formula	space group	case	theory	remark	result	experiment
NiZrF$_6$	Fm$\bar{3}$m, #225	+1.5% biaxial strain in (001), no Poisson relaxation	AM05	-	largest on-site spin moment 1.712 μ_B; strain energy per atom 5.232 meV/atom; mean in-plane stress σ$_∥$ (positive = tensile) 3.244 GPa	-
Pb$_2$AlNbO$_6$	P4/mmm, #123	-	GGA-PBEsol	doubtful	CBM effective mass 0.41 m_0	-
LaSc$_5$Al$_4$	P4/mmm, #123	-	r2SCAN meta-GGA	-	DOS near E$_F$ (about ±0.2 eV) 0.531 states/eV per atom	-
W$_3$Ir	Pm$\bar{3}$n, #223	-	optB88-vdW	-	Poisson's ratio from the Hill-averaged bulk and shear moduli 0.327; longitudinal wave velocity of the polycrystalline aggregate 4.966 km/s; v$_t$ (polycrystal) 2.521 km/s; Debye temperature derived from elastic moduli 335.6 K	-
ZrV$_2$Al$_2$	P4/mbm, #127	in the unit cell of ZrTi$_2$Al$_2$	r²SCAN+SOC	-	DOS near E$_F$ (about ±0.2 eV) 0.923 states/eV per atom	-
In$_4$O$_4$I$_3$Br	Cm, #8	-	DD-r²SCANH+SOC	-	calculated band-gap energy 2.37 eV	-
Hf$_2$Pt$_2$ZnHg	C2/m, #12	-	GGA-PBEsol	-	atomic volume 17.6 Å3/atom	-
RbAu3Si	R3m	-	SG4	-	atomic volume 22.6 Å3/atom	-
BaGeAs$_2$O$_8$	C2/m, #12	(001)-plane biaxial strain: -1%	GGA-PBEsol	without LO-TO splitting	maximum zone-center phonon frequency (no LO-TO splitting) 902 cm^-1	-
CsKLi$_2$ZrSe$_4$	P2, #3	-2% uniaxial deformation along [100]	HSE06 hybrid DFT	-	calculated band-gap energy 3.36 eV	-
eta-Mn$_3$N$_2$	I4/mmm, #139	(001)-plane biaxial strain: -1.5%	GGA-PBEsol	-	magnetization M 0.00 μB per atom	-
Zr$_4$PtGa	I422, #97	-	vdW-DF-C09	-	DOS near E$_F$ (about ±0.2 eV) 1.000 states/eV per atom	-
Mn$_3$Pb	P6$_3$/mmc, #194	-	SevenNet-0 (machine-learned potential)	without LO-TO splitting	maximum zone-center phonon frequency (no LO-TO splitting) 193 cm^-1	-
ordered Na$_{0.5}$Li$_{0.5}$Cl	Amm2, #38	-	r²SCAN+D3(BJ)-ATM	-	one-third of the trace of the high-frequency dielectric tensor 2.281; n$_{avg}$ (long-wavelength limit, mean over directions) 1.510	-
TaIrSn	F$\bar{4}$3m, #216	-	GGA-PBEsol	-	calculated band-gap energy 0.94 eV	optical gap 2.4 eV (diffuse reflectance)
Ga$_2$Al$_2$N$_3$P	P3m1, #156	(0001)-plane biaxial strain: +1.6%	HSE06 hybrid DFT	-	DOS near E$_F$ (about ±0.2 eV) 0.016 states/eV per atom; strain energy per atom 6.583 meV/atom; mean in-plane stress σ$_∥$ (positive = tensile) 5.061 GPa	-
XeF$_2$	I4/mmm, #139	pressure: 2 GPa	DSH+SOC	-	calculated band-gap energy 6.38 eV	-
V$_2$Ni$_4$AlGa$_5$	I4/mmm, #139	-	r2SCAN meta-GGA	-	density ρ 7.890 g/cm³; average nearest-neighbour interatomic distance 2.524 Å; a 3.854 Å; cell length c 20.19 Å; average distance from Al to its 13 nearest neighbors 2.608 Å; average distance from Ga to its 13 nearest neighbors 2.667 Å	-
MgSiO$_3$	R32, #155	-	HSE06 hybrid DFT	-	calculated band-gap energy 7.19 eV	MgSiO3 (enstatite, Pbca): band gap 8.8 eV (300 K, normal-incidence specular reflectance)
Mg3Hf2TiIr3Al3	Imm2	-0.75% biaxial strain in the (001) plane	GGA-PBEsol	doubtful	one-third of the trace of the high-frequency dielectric tensor 19.16; n$_{avg}$ (long-wavelength limit, mean over directions) 4.377	-
Hg$_2$Zn$_2$Se$_3$Te	P$\bar{4}$m2, #115	-	PET-OMat-S (machine-learned potential)	-	atomic volume 28.4 Å3/atom	-
MgSc$_2$HfO$_6$	R$\bar{3}$, #148	-	DFT-LDA	-	bulk modulus B 135 GPa	-
V$_3$GaO$_8$	Cm, #8	-1.2% uniaxial deformation along [010]	HSE06 hybrid DFT	-	atomic volume 11.3 Å3/atom	-
geikielite (MgTiO$_3$)	-	-	rigid-ion Morse (force field)	-	atomic volume 10.6 Å3/atom	volume 10.25 Å³/atom (diffraction)
LaCo5Al2	I4/mmm	-	HSE06 hybrid DFT	-	DOS near E$_F$ (about ±0.2 eV) 0.451 states/eV per atom; spin polarisation in the vicinity of the Fermi level -25.92 %; largest on-site spin moment 1.965 μ_B	-
HfTa$_5$C$_6$	P$\bar{3}$m1, #164	-	GGA-PBEsol	without LO-TO splitting	maximum zone-center phonon frequency (no LO-TO splitting) 686 cm^-1	-
NbPtGe	P2$_1$/m, #11	-	BEEF-vdW	-	calculated band-gap energy 0.00 eV	NbPtGe (Pnma): band gap 0 eV (metallic, no gap)
ZnIn$_2$TiO$_6$	R3, #146	[0001] axis strained by -4.5%, remaining dimensions unchanged	SCAN+rVV10	-	strain energy per atom 17.21 meV/atom; uniaxial normal stress (compression negative) -10.52 GPa	-
fcc Pd	-	+1.6% uniaxial deformation along [111]	BLYP	-	atomic volume 16.4 Å3/atom	unstrained Pd (Fm-3m): volume 14.75 Å³/atom (diffraction)
BaSrAuAs	F$\bar{4}$3m, #216	-	r2SCAN meta-GGA	-	formation enthalpy -1.12 eV/atom	-
Pt2Si2S5O	Cm	-	HSE06 hybrid DFT	doubtful: it includes the strain energy of another functional's geometry	E$_{mix}$ (ref. PtSiS$_3$ and PtSiO$_3$, both C2/m) -3.048 meV/atom	-
ordered Sn$_{0.1}$Si$_{0.3}$Ge$_{0.6}$	Cm, #8	-	PET-OMAD-S (machine-learned potential)	-	longitudinal wave velocity of the polycrystalline aggregate 5.065 km/s; v$_t$ (polycrystal) 2.904 km/s; Debye temperature derived from elastic moduli 338.3 K	-